DFT results

ZrSi7C5Ge3 [Pm] / PET-OMat-S (machine-learned potential) / E_form 0.1 eV per atom
Ga5P2As2Sb [R3m], -1.5% isotropic strain within the (0001) plane / PBE / energy relative to the unstrained structure 5.207 meV per atom / mean biaxial stress (tension positive) -2.273 GPa
scandium indium aluminum nitride (ScInAlN3) [P3m1], -1.5% isotropic strain within the (10-10) plane / LDA / lattice parameter c 7.440 Å / D_calc 6.172 g/cm^3 / ⟨d_NN⟩ 2.128 Å / shortest In–X distance (X in the first shell) 2.232 Å / largest In–ligand distance in the first coordination shell 2.289 Å / strain perpendicular to the (10-10) plane 0.983 %
sodium scandium fluoride (NaScF4) [P-6], -1% isotropic strain within the (11-20) plane / PBEsol / energy relative to the unstrained structure 1.039 meV per atom / mean biaxial stress (tension positive) -1.560 GPa
hafnium zirconium sulfide (HfZrS4) [P-3m1], -3% [1-100] uniaxial strain / PBEsol / hole effective mass m_h* harmonically averaged over directions 0.422 mₑ
ruthenium titanium oxide (RuTiO4) [Cmmm] / PBEsol / average volume per atom 10 A^3/atom
Fe-Co-Ni compound FeCo4Ni [P3m1] / optB88-vdW / total magnetic moment per atom 1.6 Bohr magnetons per atom
AlGa3B4N4P4 [P-6m2] / PBE+D3(BJ) / theoretical band gap 0.3 eV
Cd2SeTe [P-4m2] / PET-OMAD-S (machine-learned potential) / c44 18.96 GPa / Poisson's ratio (Voigt–Reuss–Hill average) 0.362 / polycrystalline longitudinal sound velocity 3.312 km/s / v_t (polycrystal) 1.539 km/s / Debye temperature derived from elastic moduli 164.0 K
cubic BaTiO3 / PW91+U / average volume per atom 13 A^3/atom [experimental value: volume 12.89 Å³/atom (diffraction)]
ZrWO5 [I4mm], at 5 GPa / LDA / volume change -3.637 %
In4GaAlN6 [Cm], -2% uniaxial strain along [001] / PBEsol / average volume per atom 14 A^3/atom
Ge2Sb2SeTe4 [Cm] / LDA / E_form -0.1 eV per atom
hafnium niobium nitride (HfNbN2) [Ama2] / PET-MAD-S 1.6 (machine-learned potential) / v_t (polycrystal) 4.050 km/s / Debye temperature derived from elastic moduli 596.2 K
Sn2PbSi [R3m] / PET-OMat-S (machine-learned potential) / bulk elastic modulus 37 GPa
orthorhombic MgGeN2, uniaxially strained by +3% along [010], zero transverse strain / GLLB-SC / electron band mass 0.27 mₑ